compound	symmetry	system	functional	result	observed
zinc-blende CdSe	F-43m	+2.4% equibiaxial strain in (110), other strain components zero	HSE06	calculated smallest direct gap 1.307 eV; hole mass (harmonic mean over directions) 0.275 m_e; energy relative to the unstrained cell 10.81 meV/atom; mean in-plane stress, positive in tension 2.507 GPa	unstrained CdSe (P63mc): hole mass 0.6 m_e (density-of-states); unstrained CdSe (zincblende, F-43m): band gap 1.7 eV (300 K)
CuAgCa2S2F2	P-4m2	-	HSE06	calculated smallest direct gap 2.489 eV; median energy of the optical transitions 7.246 eV	-
KH2PO3S	Cm	-	PBEsol	calculated smallest direct gap 4.696 eV	-
rhombohedral Al4C3	R-3m	-	HSE06	calculated smallest direct gap 2.935 eV	-
In2BaO4	R-3m	+5.4% [1-100]/[11-20] shear strain	HSE06+D3	calculated smallest direct gap 2.695 eV; energy relative to the unstrained cell 3.024 meV/atom; shear stress 1.056 GPa	unstrained In2BaO4 (monoclinic, P21/c): band gap 2.8 eV (powder, diffuse reflectance)
HP1-SiS2	P21/c	+2.4% shear strain between [010] and [100]	HSE06+D3	calculated smallest direct gap 4.529 eV; hole mass (harmonic mean over directions) 1.546 m_e; energy relative to the unstrained cell 0.238 meV/atom; shear stress 0.134 GPa	-
MoSr3S6	P21/c	-	B3LYP	calculated smallest direct gap 1.095 eV	-
ZnMg4S5	R3m	under uniaxial strain of +1.5% in the [11-20] direction	GW (G₀W₀@r2SCAN)	calculated smallest direct gap 4.397 eV	-
RuCaO4	I41/amd	-1% equibiaxial strain in (001)	PBEsol	calculated smallest direct gap 0.503 eV	-
Bi6O8Se	R-3	-	HSE06	calculated smallest direct gap 2.967 eV; median energy of the optical transitions 5.774 eV	-
Bi2TeO6	Cmce	-	r2SCAN+rVV10	calculated smallest direct gap 2.011 eV	-
C2F6Hg2O6S2	P-1	at 3 GPa	DD-RSH-CAM	calculated smallest direct gap 6.534 eV	-